M-type hexaferrite barium ferrite by MS2 -> lattice constant a 5.634 Å, length of lattice vector c 21.604 Å [experiment: a = 5.88, c = 23.2 Å (magnetoplumbite, M-type)]
Magnéli phase tungsten violet oxide by revPBE -> lattice constant a 14.250 Å, lattice parameter b 3.825 Å, length of lattice vector c 17.941 Å, crystallographic angle β 110.67 ° [experiment: a = 18.318, b = 3.783, c = 14.028 Å (diffraction structure refinement, on the paper's own axes)]
orthorhombic dysprosium ferrite (DyFeO<sub>3</sub>) (Pnma) by PBEsol -> lattice constant a 5.605 Å, lattice parameter b 7.500 Å, length of lattice vector c 5.201 Å [experiment: a = 5.596, b = 7.629, c = 5.301 Å (293 K, diffraction, on the paper's own axes)]
rhombohedral cadmium(II) chloride (CdCl<sub>2</sub>) (R-3m) by r²SCANh -> lattice constant a 3.860 Å, length of lattice vector c 18.366 Å [experiment: a = 3.854 Å (CdCl2 type)]
cubic yttrium hexaboride (YB<sub>6</sub>) (Pm-3m) by B3LYP -> lattice constant a 4.098 Å [experiment: a = 4.113 Å (cubic, CsCl type)]
α-germanium monotelluride (R3m) by optB88-vdW -> lattice constant a 4.235 Å, length of lattice vector c 10.986 Å [experiment: a = 4.156, c = 10.663 Å (rhombohedral, hexagonal axes)]
cubic Fe<sub>2</sub>GaMn (Fm-3m) by vdW-DF3-opt2 -> lattice constant a 5.643 Å
2H-WSe2 (P63/mmc) by HSE06+D3 -> lattice constant a 3.236 Å, length of lattice vector c 12.522 Å [experiment: a = 3.28 Å]
orthorhombic lithium orthothiogermanate (Li<sub>4</sub>GeS<sub>4</sub>) (Pnma) by LAK -> lattice constant a 14.085 Å, lattice parameter b 7.775 Å, length of lattice vector c 6.255 Å [experiment: a = 14.034, b = 7.755, c = 6.15 Å (diffraction, on the paper's own axes)]
cubic caesium (Cs) (Fm-3m) by revTPSS -> lattice constant a 7.833 Å
kesterite copper zinc tin sulfide by PBE -> lattice constant a 5.467 Å [experiment: a = 5.455, c = 10.88 Å]
AlC<sub>3</sub>Ta<sub>4</sub> MAX phase by optB88-vdW -> lattice constant a 3.101 Å, length of lattice vector c 24.696 Å [experiment: a = 3.11, c = 24.12 Å (α (413 MAX phase))]